DFT results

With DSH, we obtain for Ag$_{2}$SeO$_{3}$ (silver(I) selenite) [P2$_{1}$/c] a calculated widest band gap in the vicinity of the Fermi level of 4.138 eV and a calculated E$_{LUMO}$ − E$_{HOMO}$ of 4.138 eV. Measurements on it find a band gap of 3.72 eV (powder, diffuse reflectance).
Calculations on CrF$_{5}$ (chromium(V) fluoride) [Pbcm] with HSE06 (remark: doubtful) yield a calculated widest band gap in the vicinity of the Fermi level of 2.916 eV.